GaAlP2 in P-4m2 (on the lattice of GaAlAs2) was studied in GGA-PBE (remark: doubtful), where its average electronic part of the relative permittivity equals 10.38.

Sc5In2N7 in C2/m (C2/m atomic arrangement with 38% mixed pairs) was studied in GGA-PBE (remark: doubtful), where its average electronic part of the relative permittivity equals 9.612.

Within GGA-PBE, rutile HfO2 in P42/mnm is found to have an average electronic part of the relative permittivity of 4.527, a zero-frequency electronic refractive index (directional average) of 2.128 and a ne − no of 0.123. When HfO2 (phase not stated) is measured, the electronic permittivity is 4 (refractive index squared) and the refractive index is 2.08 (at 480 nm).

Within GGA-PBEsol, zincblende AlAs in F-43m is found to have an average electronic part of the relative permittivity of 9.787, a zero-frequency electronic refractive index (directional average) of 3.128 and a ne − no of 0.000. Experimentally, it has an electronic permittivity of 8.2 (zinc-blende) and a refractive index of 3.1 (at 676.6 nm).

ZrSi5N8 in I-4 was studied in r2SCAN meta-GGA, where its average electronic part of the relative permittivity equals 5.053.

Within r2SCAN+D3(BJ)-ATM, LiNbS3 in R3c (remark: doubtful) is found to have an average electronic part of the relative permittivity of 12.47 and a zero-frequency electronic refractive index (directional average) of 3.532.

Sc3AlGaN5 in Imm2 (under biaxial strain of +1.5% in the (010) plane) was studied in GGA-PBE (remark: doubtful), where its average electronic part of the relative permittivity equals 9.121 and its zero-frequency electronic refractive index (directional average) equals 3.020.

Within GGA-PBEsol, orthorhombic perovskite BaTiO3 is found to have an average electronic part of the relative permittivity of 5.569 and a zero-frequency electronic refractive index (directional average) of 2.360. Experimentally, it has a refractive index of 2.395 (orthorhombic, at 589 nm, least principal value). Experimentally, BaTiO3 (tetragonal perovskite, P4mm) has an electronic permittivity of 5.3 (single crystal, ellipsometry).

TiO2 in Fd-3m was studied in DFT-LDA, where its average electronic part of the relative permittivity equals 3.246, its zero-frequency electronic refractive index (directional average) equals 1.802, its ne − no equals 0.000 and its lowest optical-branch frequency at the BZ center (negative for an imaginary mode) equals 30.38 cm-1. In the lab, TiO2 (anatase, I41/amd) shows a refractive index of 2.5612 (at 589.3 nm). In the lab, TiO2 (phase not stated) shows a size of the birefringence of 0.287 (single crystal). In the lab, TiO2 (rutile, P42/mnm) shows an electronic permittivity of 7.37 (weighted mean over directions).

zincblende AlP in F-43m (under biaxial strain of -2% in the (001) plane) was studied in PBE+D3, where its average electronic part of the relative permittivity equals 8.114, its zero-frequency electronic refractive index (directional average) equals 2.849 and its ne − no equals 0.038. As measured, unstrained AlP (zinc-blende, F-43m) has an electronic permittivity of 7.5. As measured, unstrained AlP (zincblende, F-43m) has a refractive index of 3 (at 500 nm).

rhombohedral KO3I in R3m was studied in GGA-PBEsol, where its average electronic part of the relative permittivity equals 3.546, its zero-frequency electronic refractive index (directional average) equals 1.883 and its ne − no equals -0.134. Experiment gives KO3I (P1) a refractive index of 1.8343 (at 589 nm, greatest principal value).

Within GGA-PBE, GeHf2O6 in C222 (under biaxial strain of +1.5% in the (100) plane) is found to have an average electronic part of the relative permittivity of 2.633 and a zero-frequency electronic refractive index (directional average) of 1.623.

Within GGA-PBE, chalcopyrite CuGaS2 in I-42d (started as I-42d) (remark: doubtful) is found to have an average electronic part of the relative permittivity of 8.892. As measured, it has an electronic permittivity of 6.15 (chalcopyrite).

Within GGA-PBEsol, Ge2SnN4 in Cc (remark: doubtful) is found to have an average electronic part of the relative permittivity of 6.680 and a zero-frequency electronic refractive index (directional average) of 2.585.

Within GGA-PBE, ordered Cd0.5Mg0.5Te in P3m1 (remark: doubtful) is found to have an average electronic part of the relative permittivity of 6.829 and a zero-frequency electronic refractive index (directional average) of 2.613.

Within GGA-PBE, 3C-SiC in F-43m (under 4 GPa) is found to have an average electronic part of the relative permittivity of 6.954, a zero-frequency electronic refractive index (directional average) of 2.637 and a ne − no of 0.000. Experimentally, SiC (3C, F-43m) at ambient pressure has an electronic permittivity of 6.38 (infrared transmission). Experimentally, SiC (6-layer polytype, P63mc) at ambient pressure has a size of the birefringence of 0.043 (at 589 nm, Thibault's sodium-light value). Experimentally, SiC (zincblende, F-43m) at ambient pressure has a refractive index of 2.6.